TiNi3GeSi3 (space group #6) by PET-OMat-S (machine-learned potential) (remark: doubtful: it relaxed to a cell whose proportions differ from the given one's by over 8%) => volume 13.6 Å³/atom
Al2AsSb (space group #160), biaxially strained by +1% in the (0001) plane by DFT (PBEsol) => volume 26.4 Å³/atom
PbSi2C3 (space group #156), P = 6 GPa by DFT (PBEsol) => volume 12.3 Å³/atom
In3PAsSb (space group #156) by RPBE => volume 32.0 Å³/atom
InGaTe2 (space group I222), +1% biaxial strain in the (010) plane by r²SCAN+SOC => volume 31.4 Å³/atom
Cu2Se (space group Pn-3m) by PET-OMAD-S (machine-learned potential) => volume 22.6 Å³/atom; vs experiment: Cu2Se (F-43m): volume = 16.60 Å³/atom (diffraction)
body-centered cubic titanium by DFT (PBEsol) => volume 16.6 Å³/atom; vs experiment: volume = 17.68 Å³/atom (298 K, diffraction)
HfZrS2Se2 (space group #8), +1.5% uniaxial deformation along [001] by PBE+D3(BJ) => volume 23.2 Å³/atom
B2 AlNi (space group #221) by MACE-MPA-0 (machine-learned potential) => volume 12.0 Å³/atom; vs experiment: volume = 11.96 Å³/atom (diffraction)
ZrGeSb (space group P4/nmm) by DFT (PBEsol) => volume 20.5 Å³/atom
Y2Hf2O5Se2 (space group #139), P = 4 GPa by r2SCAN meta-GGA => volume 16.6 Å³/atom
Au4GeSiSb4 (space group #38) by DFT (PBE) => volume 24.5 Å³/atom
Mg2AsI (space group #156), biaxially strained by -0.75% in the (10-10) plane by DFT (PBE) => volume 27.0 Å³/atom
Pd4Au3Ag2Sn3 (space group #164) by DFT (PBEsol) => volume 17.1 Å³/atom
Fe4Ni (space group R-3m), at 4.5 GPa by MEAM (force field) => volume 11.4 Å³/atom
hafnium titanate (space group #4), +1% uniaxial deformation along [001] by r2SCAN meta-GGA => volume 10.6 Å³/atom
Mo3InTe3 (space group #176) by DFT (PBE) => volume 26.5 Å³/atom
Pb2HfSnO6 (space group #123), P = 10 GPa by DFT (PBEsol) => volume 13.0 Å³/atom
LaTiO2Se (space group #123) by MACE-MPA-0 (machine-learned potential) => volume 16.1 Å³/atom
LiPtGa2 (space group #225) by MACE-MPA-0 (machine-learned potential) => volume 14.6 Å³/atom; vs experiment: volume = 13.87 Å³/atom (diffraction)
SrRuO3 (space group Cmcm), at 10 GPa by DFT (PBEsol) => volume 11.3 Å³/atom; vs experiment: SrRuO3 (Pnma) at ambient pressure: volume = 12.08 Å³/atom (diffraction)
Mg2CdWO6 (space group #44) by r2SCAN meta-GGA => volume 14.9 Å³/atom
TaWRu2 (space group #47), P = 5 GPa by DFT-LDA => volume 14.6 Å³/atom
PbHgSTe (space group Pmm2) by PET-OMAD-S (machine-learned potential) => volume 29.4 Å³/atom
T′-La2PdO4 (space group I4/mmm) by PET-OMat-S (machine-learned potential) => volume 15.0 Å³/atom; vs experiment: volume = 14.82 Å³/atom (diffraction)
Sr3GaNbO7 (space group #107) by DFT (PBEsol) => volume 13.4 Å³/atom
SrHfZn2 (space group P4/mmm), +2% uniaxial strain along [001] by DFT (PBEsol) => volume 21.3 Å³/atom
In2AlGaO6 (space group #146) by PET-OMat-S (machine-learned potential) => volume 11.0 Å³/atom
ZrTi3O8 (space group #1), biaxially strained by -1% in the (001) plane by GFN1-xTB (tight binding) (remark: doubtful: it relaxed to a cell whose proportions differ from the given one's by over 8%) => volume 11.2 Å³/atom
orthorhombic distrontium silicide, biaxially strained by +1.5% in the (010) plane by PET-MAD-S 1.6 (machine-learned potential) => volume 34.1 Å³/atom; vs experiment: unstrained Sr2Si (Pnma): volume = 33.35 Å³/atom (diffraction)
MgS3 (space group P-421m) by PET-OMat-S (machine-learned potential) (remark: doubtful: it relaxed to a cell whose proportions differ from the given one's by over 8%) => volume 26.0 Å³/atom
InGa3Al2P6 (space group #156) by SevenNet-0 (machine-learned potential) => volume 21.7 Å³/atom